Compound; Space group; System; Theory; Remark; Result; measured
tetragonal MnSrSb2; P4/nmm, no. 129; -; r2SCAN; not the ground state; "D(E) averaged from about 0.2 eV below to about 0.2 eV above E_F 0.573 states/eV per atom; spin polarization P close to the Fermi level -13.03 %; maximum spin magnetic moment on a single atom 3.872 μB"; MnSrSb2 (orthorhombic Pnma): ordered moment = 4 μB (single crystal, for Mn, 80 K, single-crystal neutron diffraction)
monoclinic YLu3As2SbBi; Pm, no. 6; -; PET-OMat-S (machine-learned potential); -; bulk elastic modulus 67 GPa; -
WC-type ZrTe; -; vanadium at the Zr position, 1 in 18; BLYP; doubtful: it includes the strain energy of another functional's geometry; substitution energy 1.9 eV; -
TiSn3S7Se; Pm; -; HSE06+D3; -; cell volume per atom 23 Å^3/atom; -
monoclinic ZrLi2Na2O4; C2/m, no. 12; neutral Li self-interstitial (Li_i), 27-atom cell, from the pure elements; r2SCAN; -; formation energy 1.6 eV; -
tetragonal Co2MnSi; P4/mmm, no. 123; Sb at the Si position (SbSi), 1 in 8; r²SCAN+rVV10; -; substitution energy 1.8 eV; -
BaCrO4; I41/amd; -; PBEsol; -; cell volume per atom 17 Å^3/atom; BaCrO4 (Pnma): volume = 15.38 Å³/atom (diffraction)
monoclinic Zn3MgS3Te; Pm, no. 6; Li at the Zn position (LiZn) (site 3 of 3), 8.33% Li; r²SCAN+D3(BJ); doubtful; "total spin magnetic moment of the cell 0.333 μB; maximum spin magnetic moment on a single atom 0.066 μB"; -
orthorhombic NiRuTi2Ge2; Pmn21, no. 31; -; PBEsol; -; cell volume per atom 14 Å^3/atom; -
Fe8CoRhPt2; C2/m; -; SevenNet-l3i5 (machine-learned potential); -; "polycrystalline shear wave velocity 2.562 km s⁻¹; θ_D from elastic constants 368.3 K"; -
rhombohedral Al4PAsSb2; R3m, no. 160; Ge at the Al position (GeAl) (next to 1 As and 3 P), 1 in 16; LDA; doubtful; "total spin magnetic moment of the cell 0.333 μB; maximum spin magnetic moment on a single atom 0.039 μB"; -
monoclinic ZrTeS4; C2/m, no. 12; two-dimensional (2D) nanosheet, 1 layer; r²SCAN+D3(BJ); -; enthalpy of formation -0.9 eV/atom; -
tetragonal MnMgCs2Cl6; I4/mmm, no. 139; Te at the Cl position (TeCl), 1 in 18; r²SCAN+rVV10; doubtful: the run may have ended in a false, metastable or unconverged electronic or spin state; calculated largest E_g near the Fermi energy 2.342 eV; -
orthorhombic MgSrGe3; Cmcm, no. 63; -; optB88-vdW; -; calculated VBM–CBM gap 0.0 eV; -
monoclinic InPt2Ca2; C2/c, no. 15; Ni at the Pt position (NiPt), 25% Ni; LDA; -; D(E) averaged from about 0.4 eV below to about 0.4 eV above E_F 0.441 states/eV per atom; -
tetragonal Ti4CSb2; I4/mmm, no. 139; (001) facet, 7.0 Å film; HSE06; doubtful: it includes the strain energy of another functional's geometry; surface formation energy 0.7 J/m^2; -